{"formula": "FeBi₂O₆", "sg": "No. 58", "xc": "r2SCAN meta-GGA", "volumetric mass density [g cm⁻³]": 7.323, "mean nearest-neighbor separation [Å]": 1.947, "lattice constant a [Å]": 5.350, "b-axis lattice constant [Å]": 5.708, "lattice constant c [Å]": 8.462, "average of the 6 shortest interatomic distances from the Fe site [Å]": 1.864}
{"formula": "KNaPH", "sg": "P3m1", "xc": "AM05", "cell volume per atom [Å^3/atom]": 23.0}
{"formula": "CoCuAs", "sg": "No. 216", "xc": "r2SCAN meta-GGA", "DOS near E_F (about ±0.2 eV) [states/eV per atom]": 0.858, "mean carrier speed at the Fermi energy [10⁵ m/s]": 4.396, "isotropic shear modulus μ (Hill approximation) [GPa]": 31.74, "Hill Young's modulus E_H [GPa]": 88.98, "stiffness matrix element C11 [GPa]": 175.5, "stiffness matrix element C12 [GPa]": 138.4}
{"formula": "Sn₂SSe", "sg": "No. 160", "case": "on the lattice of Ge2SSe", "xc": "HISS+SOC", "calculated bandgap [eV]": 0.00}
{"formula": "Be2Ge2P3Sb", "sg": "C2", "case": "on the lattice of Be2Ge2P3As", "xc": "DFT (PBEsol)", "bulk elastic modulus [GPa]": 102}
{"formula": "SrCaTi2N4", "sg": "P4mm", "xc": "DFT (PBEsol)", "cell volume per atom [Å^3/atom]": 13.7}
{"formula": "MoB₃", "sg": "No. 166", "xc": "rMS-RPBEl", "ΔE_f [eV per atom]": -0.27}
{"formula": "MoIr₃Co₂", "sg": "No. 187", "xc": "LAK", "DOS near E_F (about ±0.2 eV) [states/eV per atom]": 0.545, "spin polarisation near the Fermi level [%]": -28.92, "largest on-site spin moment [Bohr magnetons]": 2.131}
{"formula": "SrBiO3", "sg": "C2/m", "experiment": "SrBiO3 (P21/c): volume 15.38 Å³/atom (diffraction)", "xc": "DFT-LDA", "cell volume per atom [Å^3/atom]": 15.4}
{"formula": "TiFe4In", "sg": "F-43m", "case": "+2.4% biaxial strain in the (111) plane", "xc": "r2SCAN meta-GGA", "remark": "doubtful", "cell volume per atom [Å^3/atom]": 14.3}
{"formula": "HfWS₃Se", "sg": "No. 160", "xc": "SCAN+rVV10", "DOS near E_F (about ±0.2 eV) [states/eV per atom]": 0.243}
{"formula": "Pb₃In₂O₅Se", "sg": "No. 123", "xc": "SCAN0", "remark": "doubtful: the step to a band edge, which was taken from another method's bands, may not hold here", "calculated bandgap [eV]": 1.74}
{"formula": "Ir₂Ni₂Ge₃Si", "sg": "No. 6", "case": "-1.5% biaxial strain in the (010) plane", "xc": "PET-MAD-S 1.6 (machine-learned potential)", "cell volume per atom [Å^3/atom]": 14.2}
{"formula": "LaFe₄Al₈", "sg": "No. 139", "case": "at 5 GPa", "xc": "HISS", "remark": "doubtful", "cell volume per atom [Å^3/atom]": 15.4}
{"formula": "NaPbCoH6", "sg": "Cm", "xc": "r2SCAN meta-GGA", "ΔE_f [eV per atom]": -0.02}
{"formula": "TiSiGe", "sg": "Fdd2", "xc": "MACE-MPA-0 (machine-learned potential)", "cell volume per atom [Å^3/atom]": 15.0}
{"formula": "Ca₂Ni₃CuSiGe", "sg": "No. 156", "xc": "SOGGA", "calculated bandgap [eV]": 0.00}
{"formula": "MnNi7", "sg": "R-3m", "xc": "DFT (PBEsol)", "cell volume per atom [Å^3/atom]": 10.6}
{"formula": "ScNaSnS₄", "sg": "No. 74", "case": "on the lattice of ScAgSnS4", "xc": "HISS", "calculated lowest direct bandgap [eV]": 2.121}
{"formula": "GdPdSn", "sg": "P-62m", "case": "on the lattice of GdPdAl", "xc": "PBEsol+SOC", "DOS near E_F (about ±0.2 eV) [states/eV per atom]": 0.348, "largest on-site spin moment [Bohr magnetons]": 6.770, "maximum absolute site-resolved orbital moment m_orb [Bohr magnetons]": 0.035}
{"formula": "SnS₂", "sg": "No. 14", "experiment": "SnS2 (CdI2 type (C6), P-3m1): smallest direct gap 2.88 eV (direct transition, optical absorption)", "xc": "HSE06 hybrid DFT", "calculated lowest direct bandgap [eV]": 3.130}
{"formula": "antiperovskite Y₃SnC", "xc": "DFT (PBEsol)", "cell volume per atom [Å^3/atom]": 22.6}
{"formula": "moganite (SiO₂)", "sg": "No. 15", "case": "+3% uniaxial strain along [100]", "experiment": "unstrained SiO2 (C2/c): volume 12.67 Å³/atom (298 K, diffraction)", "xc": "DFT (PBEsol)", "cell volume per atom [Å^3/atom]": 13.4}
{"formula": "AgGaP2Se6", "sg": "P-31c", "case": "+1% biaxial strain in the (0001) plane, other dimensions held", "experiment": "unstrained AgGaP2Se6 (β, trigonal): band gap 1.91 eV", "xc": "rev-vdW-DF2", "calculated bandgap [eV]": 0.30}
{"formula": "Mn₄NiAl₅", "sg": "No. 123", "xc": "DFT (PBEsol)", "cell volume per atom [Å^3/atom]": 12.5}
{"formula": "BaAg₂ZnPb", "sg": "No. 44", "xc": "rev-vdW-DF2", "DOS near E_F (about ±0.2 eV) [states/eV per atom]": 0.394}
{"formula": "Nb₃TiC₂Ge₂", "sg": "No. 156", "xc": "HSE06 hybrid DFT", "calculated bandgap [eV]": 0.00}
{"formula": "Ag₈Al", "sg": "No. 139", "xc": "r2SCAN meta-GGA", "volumetric mass density [g cm⁻³]": 9.650, "mean nearest-neighbor separation [Å]": 2.844, "lattice constant a [Å]": 8.635, "lattice constant c [Å]": 4.107, "average of the 12 shortest interatomic distances from the Al site [Å]": 2.863}
{"formula": "CoCu11", "sg": "C2/m", "xc": "PET-OMat-S (machine-learned potential)", "bulk elastic modulus [GPa]": 147}
{"formula": "C₁₆H₄Br₄N₄", "sg": "No. 2", "case": "+2.4% biaxial strain in the (100) plane", "xc": "HSEsol", "calculated lowest direct bandgap [eV]": 2.362, "m_h* (harmonic average over directions) [m_0]": 1.519}
{"formula": "Mg3Cu4Ga", "sg": "I4/mmm", "xc": "HSE06 hybrid DFT", "calculated bandgap [eV]": 0.00}
{"formula": "BaSrSe₂O₈", "sg": "No. 164", "case": "on the lattice of BaSrS2O8", "xc": "DFT (PBEsol)", "stiffness matrix element C33 [GPa]": 111.5, "stiffness matrix element C44 [GPa]": 26.25, "polycrystalline Poisson's ratio ν (Hill average)": 0.388, "v_L (polycrystal) [km s⁻¹]": 4.910, "transverse sound velocity v_t of the polycrystalline aggregate [km s⁻¹]": 2.103, "Debye temperature from elastic constants [K]": 276.9}